Simulation summary

K2AgUCl8 (P2/m) / r²SCAN+U / cell volume per atom 34.0 Å3/atom
orthorhombic CsBa₂PuO₅ (Immm, #71) / r²SCAN / cell volume per atom 20.0 Å3/atom
rhombohedral Na₄HgAs₂ (R-3m, #166) / r²SCAN+rVV10 / cell volume per atom 27.6 Å3/atom
trigonal KNaCeCl₆ (P-31c, #163) / r²SCAN+rVV10 / cell volume per atom 30.6 Å3/atom
C14 Laves phase EuMg₂ / r²SCAN / cell volume per atom 29.2 Å3/atom; vs expt.: volume = 30.40 Å³/atom (diffraction)
tetragonal RhGaAl₄ (I4₁/amd, #141) / r²SCAN / cell volume per atom 17.3 Å3/atom
monoclinic MnF₃·3H₂O (P2₁/c, #14) / r²SCAN+U+rVV10 / cell volume per atom 9.2 Å3/atom; vs expt.: volume = 9.82 Å³/atom (293 K, diffraction)
rhombohedral KTlCu₂Cl₆ (R-3, #148) / r²SCAN+rVV10 / cell volume per atom 26.7 Å3/atom
orthorhombic Ta₃Mo₅ (Immm, #71) / r²SCAN / cell volume per atom 16.4 Å3/atom
rhombohedral LaRuRh₂Ga₄ (R-3m, #166) / r²SCAN / cell volume per atom 17.3 Å3/atom
orthorhombic Cs₂AgPdO₄ (Amm2, #38) / r²SCAN / cell volume per atom 24.1 Å3/atom
rhombohedral Cs₆PbI₈ (R-3, #148) / r²SCAN+rVV10 / cell volume per atom 51.8 Å3/atom
Ca5Mg2Ga (Pbam) / r²SCAN / cell volume per atom 32.2 Å3/atom
monoclinic Ca₅Co₂N₆ (C2/c, #15) / r²SCAN / cell volume per atom 14.3 Å3/atom
monoclinic RbNpV₂O₈ (C2/m, #12) / r²SCAN+U / cell volume per atom 18.8 Å3/atom
orthorhombic Ba₇In₃O₂ (Cmmm, #65) / r²SCAN / cell volume per atom 33.5 Å3/atom